formula & space group & system & experimental value & functional & result \\
\hline
Sr$_{2}$GeO$_{4}$ & No. 14 & temperature: 300 & - & Boltzmann equation in PET-MAD, on a structure that the potential relaxed and DFT didn't & average lattice thermal conductivity at 300 K from the Boltzmann transport equation with a machine-learned potential 2.03 W m-1 K-1; phonon thermal conductivity in the direction of highest conductivity at 300 K from Boltzmann transport calculations with an ML potential 2.56 W m-1 K-1; Boltzmann-transport lattice thermal conductivity κ$_{l}$ along the poorest-conducting direction at 300 K from a machine-learned force field 1.60 W m-1 K-1; highest-to-lowest directional ratio of lattice thermal conductivity κ$_{l}$ at 300 K obtained by solving the BTE with a machine learning potential (MLP) 1.60; directionally averaged lattice thermal conductivity κ$_{L}$ of the isotopically pure crystal at 300 K from the phonon BTE with an ML potential 2.03 W m-1 K-1; MLIP-predicted mean relative line width of the phonon modes at 300 K from the Peierls-Boltzmann equation 3.20 % \\
Fe-Al compound FeAl$_{3}$ & No. 136 & - & FeAl3 (C2/m): thermal conductivity 7.95 W/(m K) (thin reaction layer between steel and cast Al) & Boltzmann equation in the hybrid HSE06 & coherence (tunnelling) conductivity normalised to total κ$_{L}$ at 300 K (HSE06 + BTE) 3.73 %; max-to-min anisotropy ratio of the phonon thermal conductivity at 300 K from HSE06 BTE calculations 1.23; smallest eigenvalue of κ$_{lat}$ (HSE06, phonon BTE, T = 300 K) 8.96 W m-1 K-1; average phonon linewidth as a percentage of frequency at 300 K from a BTE calculation at the HSE06 level 0.98 %; orientationally averaged κ$_{ph}$ at T = 300 K from the BTE with HSE06 force constants 10.36 W m-1 K-1; directionally averaged HSE06 κ$_{L}$ at 300 K with 50 nm grains 5.4 W m-1 K-1 \\
indium bismuth antimonide (InBi$_{3}$Sb$_{6}$) & No. 166 & - & - & r2SCAN+rVV10 & theoretical electronic band gap 0.00 eV \\
InAlO3 & Pnma & - & - & HSE06 & theoretical electronic band gap 4.13 eV \\
HgAsO$_{3}$ & No. 162 & - & - & r2SCAN+rVV10 & total magnetic moment per atom 0.00 μ_B/atom \\
YAgGa6 & P4/mmm & - & - & r2SCAN & B$_{0}$ 77 GPa \\
LaI2 & I4/mmm & - & - & rev-vdW-DF2 & formation energy -1.47 eV per atom \\
CuInSeS & No. 25 & - & CuInSeS (alloy, I-42d): band gap 1.2 eV & HSE06 & theoretical electronic band gap 0.89 eV \\
ZnBe2Se3 & Cc & temperature: 300, grain: 20, mass of: Zn, mass: 9.0 & - & Boltzmann equation in r2SCAN+rVV10, with Zn's mass set to 9 & average lattice thermal conductivity at 300 K for a grain size of 20 nm (BTE, r2SCAN, atomic mass of one element modified) 7.26 W m-1 K-1 \\
Pd-Zn compound Pd$_{6}$Zn$_{7}$ & No. 71 & - & - & PBEsol & room-temperature resistivity 5.6 uOhm cm \\
AuAlGeSe4 & I-4 & temperature: 600, bands: hse06, carriers: holes, doping: 19 & - & perturbation theory (r2SCAN) & clamped-ion permittivity ε$_{∞}$ used for AMSET transport calculations 8.6 \\
Cs$_{2}$W$_{3}$Mo$_{3}$Te$_{3}$Se$_{3}$ & No. 174 & - & - & r2SCAN+rVV10 & theoretical electronic band gap 0.22 eV \\
RuGaAl & I4mm & - & - & r2SCAN & shear modulus 126 GPa; modulus of elasticity 309 GPa \\
ordered Hg$_{0.5}$Zn$_{0.5}$Te & No. 122 & temperature: 300 & - & derived from AMSET without the carriers' screening of phonons (r2SCAN's bands fitted to HSE06's, with spin-orbit coupling), and from the phonons' Boltzmann equation (r2SCAN) & peak p-type ZT at 900 K with the lattice thermal conductivity scaled from 300 K 1.79 \\
Cs$_{4}$TlZr$_{7}$Ti$_{4}$Nb$_{7}$O$_{42}$ & No. 1 & - & - & r2SCANh & theoretical E$_{g}$^dir 4.55 eV; crystal density 4.32 g/cc \\
lithium aluminum oxide (LiAlO$_{2}$) & No. 122 & temperature: 300 & LiAlO2 (P41212): thermal conductivity 13.5 W/(m K) (300 K, experimental value quoted from Ortiz et al.) & Boltzmann equation in r2SCAN & isotropic average of the lattice thermal conductivity at 300 K at the r2SCAN level 30.1 W m-1 K-1; minimum over directions of the lattice thermal conductivity κ$_{l}$ at 300 K from r2SCAN Boltzmann transport 26.32 W m-1 K-1; κ$_{L}$,max/κ$_{L}$,min at 300 K (r2SCAN, BTE) 1.43; average frequency-normalised phonon linewidth at 300 K (Boltzmann transport, r2SCAN) 0.70 %; relative coherence contribution to the lattice thermal conductivity at 300 K (BTE, r2SCAN) 2.00 % \\
Li-Ru-Rh compound LiRu$_{7}$Rh$_{4}$ & No. 187 & - & - & r2SCAN & V/N 13.6 Å3/atom \\
Si$_{4}$BC$_{4}$P & No. 160 & - & - & HSE06 & theoretical electronic band gap 1.61 eV \\
Y$_{2}$ZnS$_{4}$ thiospinel & - & - & - & r2SCAN+rVV10 with independent particles and HSE06's gap & polarization anisotropy of the absorption onset 0.00 eV; ε$_{∞}$ (IPA) 5.71; photovoltaic efficiency limit for an absorber thickness of 500 nm 11.7 %; abs. coeff. (589 nm) 0.47 per μm \\
V2C & Pbcn & - & - & r2SCAN & shear modulus 125 GPa; modulus of elasticity 323 GPa \\
MgNb2N3 & P6322 & - & - & r2SCAN, with independent particles & k (film, λ = 248 nm) 1.68; n (film, λ = 248 nm) 2.65 \\
Ba$_{9}$Pb$_{16}$Zr$_{8}$O$_{25}$Se$_{2}$S$_{14}$ & No. 139 & gap: HSE06, wavelength: 365, period: 100, width: 30, height: 150 & - & Meep, on r2SCAN with the gap of HSE06 & wire-grid extinction ratio (ER) at λ = 365 nm 43.2 dB; transmittance of the wire-grid polariser at a wavelength of 365 nm 61 % \\
V$_{4}$P$_{3}$N & No. 194 & - & - & r2SCAN & V/N 12.0 Å3/atom \\
Hg-Sn compound HgSn$_{8}$ & No. 25 & - & - & r2SCAN+rVV10 & crystal density 6.35 g/cc; formation energy ΔE$_{cp}$ relative to the most competing phases 62 meV per atom; cohesive energy E$_{c}$ 3.10 eV per atom \\
Os-Al compound Os$_{2}$Al$_{3}$ & No. 139 & - & - & phonons alone in r2SCAN, at 300 K & electron mean free path at 300 K 12.6 nm \\
Nb4C3Cl2 & P-3m1 & - & - & vdW-DF3-opt2 & V/N 13.9 Å3/atom \\
Ta9W & P4/mmm & - & - & r2SCAN & theoretical electronic band gap 0.00 eV \\
Ca-Co-Ga-Al compound CaCoGa$_{2}$Al$_{4}$ & No. 123 & - & - & r2SCAN & room-temperature resistivity 14.2 uOhm cm \\
calcium vanadium oxide (CaVO$_{2}$) & No. 166 & - & - & r2SCAN+U & crystal density 4.40 g/cc; formation energy ΔE$_{cp}$ relative to the most competing phases 26 meV per atom \\
Sn$_{3}$SbTe$_{2}$ & No. 71 & - & - & r2SCAN+rVV10 & signed spin polarisation of the current (majority +, minority −) 0.00 %; root-mean-square Fermi speed ⟨v_F²⟩^(1/2) 8.78 10⁵ m/s; smallest principal plasma frequency 4.41 eV; ρλ product 18.7 10⁻¹⁶ Ω m²; ρλ figure of merit along the optimum axis 14.1 10⁻¹⁶ Ω m²; ρλ figure of merit along the least favorable axis 22.6 10⁻¹⁶ Ω m² \\
WSb$_{2}$O$_{8}$ & No. 7 & - & - & r2SCAN+rVV10 & crystal density 7.21 g/cc; formation energy ΔE$_{cp}$ relative to the most competing phases 16 meV per atom; cohesive energy E$_{c}$ 5.13 eV per atom \\
Ba$_{3}$InAsP$_{2}$ & No. 64 & - & - & r2SCAN & shear modulus 18 GPa; modulus of elasticity 46 GPa \\